Computed values

* WMo3C4 (Pmm2, no. 25), neutral point defect V_Mo (site 2 of 2), 32-atom cell, μ_i = μ_i(pure element): revPBE (remark: doubtful: it includes the strain energy of another functional's geometry) energy of formation 5.90 eV
* CoNi4 (C2/m, no. 12), (001)-oriented surface, 10.5 Å thick: PET-OMat-S (machine-learned potential) E_surf 2.43 J m-2
* HfTi3N2 (Amm2, no. 38), (010)-oriented surface, 13.9 Å thick: rev-vdW-DF2 work function Φ 3.66 eV
* bismutocolumbite (bismuth niobate): DFT (PBE) lattice constant a 5.806 Å, b-axis lattice constant 11.81 Å, unit-cell parameter c 5.075 Å; vs lab value: a = 5.683, b = 11.717, c = 4.985 Å (diffraction, on the paper's own axes)
* Ga4AlP2As3 (Cm, no. 8): r²SCAN+D3(BJ) computed largest energy gap near the Fermi level 1.506 eV, computed ε(lowest unoccupied) − ε(highest occupied) 1.506 eV
* Fe2Co (Fmmm, no. 69), (100)-oriented surface, 4.2 Å thick: DFT (LDA) density of electronic states g(E) within roughly 0.2 eV on either side of the Fermi level 1.532 states/eV per atom, spin polarization near the Fermi level -71.16 %, largest atomic spin magnetic moment 2.994 μB
* germanium antimonide (Fm-3m, no. 225): DFT (LDA) enthalpy of formation 0.14 eV/atom
* PbSe (Cmcm), sheet, 3 layers: DFT (LDA) cleaving energy 0.40 J m-2